Benchmark for C6H6N2O2 (Pna21)

Volume: calculated: r2SCAN+D3(BJ) 9.029 Å³/atom; rVV10 9.128 Å³/atom; r2SCAN+D3(BJ)-ATM 9.114 Å³/atom; HSE06+D3 9.201 Å³/atom; PET-OMat-S+D3(BJ) (machine-learned potential) 9.003 Å³/atom | lab: 9.22 Å³/atom (100 K, diffraction)